Calculated properties

[GGA-PBEsol] CdGa4P4Se (space group R3m), on the lattice of CdAl4P4Se: calculated direct band gap = 1.132 eV
[HSE] tetragonal ZrHfO4 (space group P-4m2), +3% [001]/[110] shear strain: calculated direct band gap = 6.066 eV
[DD-RSH-CAM] rhombohedral BiKSe2 (space group R3m): calculated direct band gap = 2.152 eV; vs experiment: BiKSe2 (alloy, Fm-3m): band gap 0.84 eV (diffuse reflectance)
[HSE] δ-Ga2O3: calculated direct band gap = 4.451 eV; vs experiment: Ga2O3 (β, C2/m): smallest direct gap 4.9 eV (ARPES)
[DD-r²SCANH] rhombohedral SnLiF3 (space group R3m): calculated direct band gap = 6.592 eV
[HSE] wurtzite CdSe, +2% (10-10) biaxial strain, out-of-plane dimension fixed: calculated direct band gap = 1.415 eV; vs experiment: unstrained CdSe (α, P63mc): band gap 1.74 eV (298 K)
[HSE] triclinic InAlY2Br8 (space group P-1): calculated direct band gap = 2.482 eV
[HSE] LiTaRuSi (space group F-43m): calculated direct band gap = 2.275 eV
[HSE] tetragonal Sr4GeS5 (space group I4), P = 2 GPa: calculated direct band gap = 3.447 eV
[HISS] rhombohedral Al7P6Sb (space group R3m): calculated direct band gap = 1.769 eV
[r²SCAN] tetragonal CaRbCsI4 (space group I4mm): calculated direct band gap = 4.311 eV
[BEEF-vdW] Pb2SSe (space group I41/amd): calculated direct band gap = 0.636 eV; vs experiment: PbS0.5Se0.5 (alloy, Fm-3m): band gap 0.33 eV (300 K)
[DFT-LDA] tetragonal SrCsH2F (space group P4/mmm): calculated direct band gap = 2.192 eV
[HSE] tetragonal Ga2InP3 (space group I-4m2), (001) plane strained biaxially by +2.4%: calculated direct band gap = 1.792 eV, total energy per atom referenced to zero strain = 9.575 meV per atom, direction-averaged in-plane stress σip (positive for tension) = 2.930 GPa
[DD-r²SCANH+SOC] triclinic GaCl3 (space group P-1), P = 1.5 GPa: calculated direct band gap = 6.968 eV
[v2-sregTM] MgSc2O4 (space group Fd-3m): calculated direct band gap = 4.092 eV